Simulation summary

Crystal & Space group & Case & Theory & Volume [Å³ per atom] & experimental value \\
\hline
tetragonal Zr$_2$TiNbGe$_2$ & No. 115 & - & DFT (LDA) & 17.4 & - \\
orthorhombic MgMoO$_4$ & No. 63 & - & DFT-PBEsol & 13.1 & MgMoO4 (C2/m): volume = 13.23 Å³/atom (293 K, diffraction) \\
triclinic NaAlSnTeSe$_3$ & No. 1 & - & optB86b-vdW & 30.7 & - \\
tetragonal ZrSc$_5$Ru$_2$Pt$_4$ & No. 139 & - & r²SCAN+D3(BJ)+SOC & 17.1 & - \\
tetragonal WCo$_3$Al$_2$ & No. 123 & - & PET-OMat-S (machine-learned potential) & 12.1 & - \\
tetragonal Cd$_2$GeSiAs$_4$ & No. 121 & - & BEEF-vdW & 26.3 & - \\
orthorhombic AgCu$_2$PS$_4$ & No. 31 & (001) plane strained biaxially by +1.6% & PBEsol+D3 & 17.8 & - \\
In2AsSb & Pmm2 & - & DFT (LDA) & 30.3 & - \\
hexagonal Si$_2$CGe & No. 186 & - & DFT-r2SCAN & 15.2 & - \\
AlB2-type YSi$_2$ & - & - & MACE-MPA-0 (machine-learned potential) & 19.3 & volume = 17.71 Å³/atom (diffraction) \\
trigonal La$_3$In$_2$Si & No. 164 & - & DFT-r2SCAN & 28.9 & - \\
monoclinic In$_2$S$_3$ & No. 12 & - & r²SCAN+rVV10 & 22.8 & In2S3 (R-3c): volume = 21.83 Å³/atom (diffraction) \\
tetragonal SrMg$_2$Sn$_2$ & No. 139 & +1.2% uniaxial strain parallel to [110] & r²SCAN-L & 28.0 & - \\
orthorhombic ordered CdS$_{0.75}$Te$_{0.25}$ & No. 31 & - & DFT-PBEsol & 26.8 & - \\
BaLaZn2Si2 & C2/m & - & PET-OMat-S (machine-learned potential) & 24.8 & - \\
trigonal CrTiWN$_3$ & No. 156 & - & DFT-HSE06 & 9.2 & - \\
orthorhombic InAl$_3$PAs$_3$ & No. 25 & -3% uniaxial strain parallel to [010] & DFT-PBEsol & 23.1 & - \\
PbAg2S2 & P-3m1 & - & WC & 21.7 & - \\
trigonal Ga$_2$BP$_3$ & No. 156 & (0001) plane strained biaxially by -2.25% & DFT-PBEsol & 16.5 & - \\
Rh2CuAl & P4/mmm & - & DFT-r2SCAN & 12.9 & - \\
trigonal ordered ZnS$_{0.5}$Te$_{0.5}$ & No. 156 & - & N12 & 23.6 & - \\
monoclinic Cd$_3$PbSn$_2$S$_6$ & No. 6 & - & DFT-r2SCAN & 23.3 & - \\
triclinic AuPSeS & No. 1 & - & optB88-vdW & 24.3 & - \\
monoclinic Sn$_5$GeSi$_2$C$_2$ & No. 8 & - & PET-MAD-S 1.6 (machine-learned potential) & 22.3 & - \\
orthorhombic Cd$_3$STe$_2$ & No. 36 & - & vdW-DF-C09 & 31.0 & - \\
cubic ScYIr$_4$ & No. 216 & - & PET-MAD-S 1.6 (machine-learned potential) & 17.3 & - \\
9R-BaRuO$_3$ & No. 166 & -0.8% uniaxial strain parallel to [0001] & DFT-r2SCAN & 13.7 & unstrained BaRuO3 (R-3m): volume = 13.78 Å³/atom (diffraction) \\
tetragonal Hf$_2$MoRu & No. 123 & - & DFT (LDA) & 16.7 & - \\
WRhCu4 & F-43m & - & PET-OMAD-S (machine-learned potential) & 12.1 & - \\
hexagonal WC & - & (11$\bar{2}$0) plane strained biaxially by +3% & r²SCAN+SOC & 10.9 & unstrained WC (P-6m2): volume = 10.32 Å³/atom (diffraction) \\
stannite Cu2HgGeS4 & I-42m & - & r²SCAN+SOC & 19.8 & volume = 19.84 Å³/atom (diffraction) \\
trigonal TiSi$_2$C$_3$ & No. 156 & at 20 GPa & MACE-MPA-0 (machine-learned potential) & 10.4 & - \\